{"compound": "AgAuNiSn", "space_group": "P3m1", "system": "at 2.5 GPa", "method": "HSEsol", "theoretical electronic band gap [eV]": 0.00}
{"compound": "monoclinic Ag2AuS2Tl", "space_group": "C2/c", "method": "r²SCAN", "mean atomic volume [Å3/atom]": 25.9}
{"compound": "Nb2SnO6", "space_group": "C2/c", "method": "HSE06", "theoretical electronic band gap [eV]": 2.51, "experiment": "band gap = 2.4 eV"}
{"compound": "monoclinic MgSb4", "space_group": "P21/c", "method": "PET-MAD-S 1.6 (machine-learned potential)", "remark": "without LO-TO splitting", "ω_max(Γ) [cm⁻¹]": 240}
{"compound": "triclinic FeNi2Pt3", "space_group": "P1", "system": "chemically ordered, P1", "method": "EAM (force field)", "bulk modulus B [GPa]": 207}
{"compound": "tetragonal CrO6Se", "space_group": "P4/mmm", "method": "CHGNet 0.3.0 (machine-learned potential)", "remark": "without LO-TO splitting", "ω_max(Γ) [cm⁻¹]": 633}
{"compound": "monoclinic IrMg2O4", "space_group": "P2/m", "method": "r²SCAN", "mean atomic volume [Å3/atom]": 10.5}
{"compound": "Sr3V2O8", "space_group": "C2/m", "method": "r²SCAN", "remark": "doubtful", "direction-averaged hole mass m_h (harmonic mean) [m0]": 2.172}
{"compound": "MnCr2GeSe6", "space_group": "R3", "method": "BLYP", "remark": "doubtful: it includes the strain energy of another functional's geometry", "formation energy from the elements [eV atom⁻¹]": -0.36}
{"compound": "Sn3Ge3STe5", "space_group": "Cm", "method": "PET-OMAD-S (machine-learned potential)", "softest optical mode frequency at q = 0 (negative if unstable) [cm⁻¹]": 33.84}
{"compound": "monoclinic bismuth(III) telluride", "space_group": "P21/m", "method": "r²SCAN", "median of the energy distribution of optical transitions [eV]": 2.423}
{"compound": "CaSrSTe", "space_group": "R3m", "method": "r²SCAN", "formation energy from the elements [eV atom⁻¹]": -2.18}
{"compound": "Fe3Ir2PdNi6", "space_group": "Pmm2", "method": "PET-OMat-S (machine-learned potential)", "formation energy from the elements [eV atom⁻¹]": -0.06}
{"compound": "rhombohedral HfLa2MgO6", "space_group": "R-3", "method": "vdW-DF-cx", "conduction-band effective mass [m0]": 2.39}
{"compound": "chalcopyrite zinc silicon arsenide", "system": "+3.6% uniaxial deformation along [001], cell otherwise fixed", "method": "r²SCAN", "direction-averaged hole mass m_h (harmonic mean) [m0]": 0.192, "total energy per atom referenced to zero strain [meV/atom]": 9.787, "uniaxial stress (tension positive) [GPa]": 4.113}
{"compound": "trigonal cadmium hexafluorozirconate", "space_group": "P-31c", "system": "-1.5% (0001) biaxial strain", "method": "TM", "theoretical electronic band gap [eV]": 5.93}
{"compound": "monoclinic GeN8Si2Sn3", "space_group": "Cm", "system": "at p = 5 GPa", "method": "PBEsol", "remark": "without LO-TO splitting", "ω_max(Γ) [cm⁻¹]": 889}
{"compound": "tetragonal LiNa2SbSe4", "space_group": "I-4", "system": "with the lattice vectors of Na2LiPSe4", "method": "r²SCAN", "conduction-band effective mass [m0]": 0.64}
{"compound": "trigonal CdO2Se2Sr2Zn", "space_group": "P3m1", "system": "with the lattice vectors of Sr2CdZnO2S2", "method": "MACE-MPA-0 (machine-learned potential)", "bulk modulus B [GPa]": 78}
{"compound": "monoclinic CNS2Y4", "space_group": "P2/m", "system": "+1.6% (001) biaxial strain", "method": "HSE06", "mean atomic volume [Å3/atom]": 18.5}
{"compound": "PdNi4Cu4In3", "space_group": "P3m1", "method": "PBEsol", "mean atomic volume [Å3/atom]": 13.4}
{"compound": "hexagonal Ag3Ni2Sc3", "space_group": "P-62m", "method": "SevenNet-l3i5 (machine-learned potential)", "Hill-averaged shear modulus G_H [GPa]": 26.57, "polycrystalline Young's modulus (Hill) [GPa]": 73.16, "c11 [GPa]": 157.3, "c12 [GPa]": 89.99, "c13 [GPa]": 71.92, "c33 [GPa]": 122.6}
{"compound": "rhombohedral CaI3In", "space_group": "R3m", "method": "HSE06", "bulk modulus B [GPa]": 13}
{"compound": "cubic Cu4IrW", "space_group": "F-43m", "method": "AM05", "mean atomic volume [Å3/atom]": 12.0}